First-principles data

Task: estimate the PBEsol result for BeZn4S4Te (space group R3m).
Answer: atomic volume 20 Å³ per atom

Q: What does PBEsol give for Ba$_{2}$NF (space group #166) (at a pressure of 6 GPa)?
A: The atomic volume is 20 Å³ per atom.

Task: estimate the BEEF-vdW result for BiIn$_{4}$Sb$_{2}$Se (space group #121) (under biaxial strain of +2% in the (100) plane).
Answer: atomic volume 39 Å³ per atom

Task: estimate the SCAN+rVV10 result for NbPt (space group Amm2) (+0.5% uniaxial strain along [001]).
Answer: atomic volume 16 Å³ per atom

Task: estimate the MACE-MPA-0 (machine-learned potential) result for NiYB$_{2}$ (space group #38) (at a pressure of 2 GPa).
Answer: atomic volume 13 Å³ per atom

Q: What does BLYP give for PbZrO3 (space group P21/m)?
A: The atomic volume is 15 Å³ per atom.
When PbZrO3 (Pbam) is measured, the volume is 14.27 Å³/atom (100 K, diffraction).

Q: What does rMS-RPBEl give for cesium nitrate (space group #160)?
A: The atomic volume is 25 Å³ per atom.
As measured, CsNO3 (P31) has a volume of 18.00 Å³/atom (diffraction).

Q: What does r2SCAN+D3(BJ) give for LuSbI$_{6}$ (space group #5)?
A: The atomic volume is 42 Å³ per atom.

Q: What does PET-MAD-S 1.6 (machine-learned potential) give for MgYPt2 (space group Fm-3m)?
A: The atomic volume is 19 Å³ per atom.

Q: What does HSE06 give for Pt$_{2}$YCa (space group #225)?
A: The atomic volume is 21 Å³ per atom.

Q: What does r2SCAN give for ordered ZnSiSb$_{0.5}$As$_{1.5}$ (space group #5)?
A: The atomic volume is 23 Å³ per atom.

Q: What does PBEsol give for ordered Ge$_{0.5}$Sn$_{0.5}$ (space group #53)?
A: The atomic volume is 28 Å³ per atom.

Q: What does PET-OMat-S (machine-learned potential) give for cubic cerium dioxide?
A: The atomic volume is 14 Å³ per atom.
As measured, CeO2 (Fm-3m) has a volume of 13.18 Å³/atom (298 K, diffraction).

Task: estimate the r2SCAN result for wurtzite indium antimonide (uniaxial strain ε = +1.5% along [0001]).
Answer: atomic volume 36 Å³ per atom
In the lab, unstrained InSb (F-43m) shows a volume of 33.85 Å³/atom (diffraction).

Q: What does r2SCAN+D3(BJ)+SOC give for AlTlCu$_{2}$S$_{3}$Se (space group #1)?
A: The atomic volume is 21 Å³ per atom.

Q: What does SevenNet-l3i5 (machine-learned potential) give for Ti2TaRh3 (space group P4/mmm)?
A: The atomic volume is 16 Å³ per atom.